DFT results

Task: estimate the PET-MAD-S 1.6 (machine-learned potential) result for rhombohedral Cu2 Zn3 [R-3m] (remark: without LO-TO splitting).
Answer: ω_max(Γ) 200 cm-1

Task: estimate the DFT-PBEsol result for greenockite (CdS) (+2% uniaxial strain along [0001], other dimensions held) (remark: without LO-TO splitting).
Answer: ω_max(Γ) 286 cm-1
In the lab, CdS (F-43m) shows a highest zone-centre phonon of 246 cm⁻¹ (film, 4.1 nm, 100 K, in situ resonant Raman).

Q: What does DFT-HSE06 give for monoclinic Pb5 Sr1 Te6 [C2/m] (remark: without LO-TO splitting)?
A: The ω_max(Γ) is 122 cm-1.

Q: What does MACE-MPA-0 (machine-learned potential) give for hexagonal Co3 Zn1 [P-6m2] (remark: without LO-TO splitting)?
A: The ω_max(Γ) is 255 cm-1.